Calculated properties

VSi (space group P2_13) by r2SCAN → average DOS within approximately ±0.4 eV of the Fermi level 0.537 states/eV per atom, maximum zone-centre vibrational frequency of the computational cell 473.9 cm^-1
In2NAs (space group P-4m2) by v2-sregTM → average DOS within approximately ±0.2 eV of the Fermi level 0.166 states/eV per atom, Fermi-surface average of v_F 2.684 10⁵ m/s
ordered Na0.5Li0.5BeAs (space group P-3m1) by PBEsol (remark: without LO-TO splitting) → highest Γ-point phonon frequency 599 cm^-1
AgTeF6 (space group Fm-3m) by PBEsol → Hill-averaged Poisson ratio 0.383
YLuV2O8 (space group I-4m2) by r2SCAN+D3(BJ)-ATM → formation energy -3.3 eV/atom
Zn2SnTe2Se2 (space group P2) by PBEsol → formation energy -0.4 eV/atom
Al5P2As2Bi (space group R3m), -0.5% biaxial strain in the (0001) plane by HSE06 (remark: doubtful) → theoretical E_g (direct) 0.713 eV
WC-type zirconium monosulfide by HISS → average DOS within approximately ±0.2 eV of the Fermi level 0.046 states/eV per atom
HfPdCuIn (space group F-43m) by r2SCAN+D3(BJ)-ATM+SOC → mean atomic volume 17 Å³ per atom
barium aluminum tantalate (space group Fm-3m), +1% uniaxial strain along [001] by SCAN → theoretical E_g (direct) 3.993 eV
InBiSbTe (space group P-1) by r2SCAN-L (remark: doubtful: it includes the strain energy of another functional's geometry) → excess enthalpy over a mechanical mixture of P-1 InSb2Te and P-1 InBi2Te -11.23 meV per atom
AgAcPH (space group P4/nmm) by SevenNet-0 (machine-learned potential) → mean atomic volume 19 Å³ per atom
ordered Mg0.5Zn0.5S0.25Te0.75 (space group Pmm2) by SCAN → harmonic average of the effective mass of holes over crystal directions 0.495 mₑ
K2AuBr2Cl2 (space group Cmmm) by HSE06 → transverse sound velocity v_t of the polycrystalline aggregate 1.295 km/s, Debye temperature (elastic) 134.1 K
In2B5N6P (space group R3m) by HSE12s → theoretical E_g 0.0 eV
NaScS2 (space group R-3m) by r2SCAN → density 2.733 g cm⁻³, avg. NN distance r_NN 2.662 Å, unit-cell parameter a 3.760 Å, unit-cell parameter c 19.65 Å, average distance from the Sc site to its 6 nearest neighbors 2.600 Å; vs experiment: a = 3.751 Å (powder diffraction)
MgIn2SnO6 (space group R3), +1% uniaxial strain along [1-100], other dimensions held by PBEsol → strain energy 1.021 meV per atom, axial stress under uniaxial loading (tensile positive) 2.705 GPa
Ga4Al2NSb5 (space group P3m1) by vdW-DF-cx → average DOS within approximately ±0.4 eV of the Fermi level 0.147 states/eV per atom
ordered In0.6Ga0.4P0.4Sb0.6 (space group C2) by LMBJ → harmonic average of the effective mass of holes over crystal directions 0.142 mₑ
ordered KC2N2I0.5Br0.5 (space group C2/m) by HSE06 (remark: doubtful: it includes the strain energy of another functional's geometry) → excess enthalpy over a mechanical mixture of C2/m KC2N2I and C2/m KC2N2Br 0.602 meV per atom
ordered Zr0.25Ti0.75Au (space group P4mm) by WC → average DOS within approximately ±0.2 eV of the Fermi level 0.556 states/eV per atom
CuGa4AlTe8 (space group P-42m) by r2SCAN+rVV10+SOC → theoretical E_g (direct) 0.329 eV
CsNaS (space group P-6m2) by DD-RSH-CAM → theoretical E_g (direct) 3.787 eV
Ga3AsSb2 (space group Imm2), on the lattice of In3AsSb2 by LDA → theoretical E_g 0.0 eV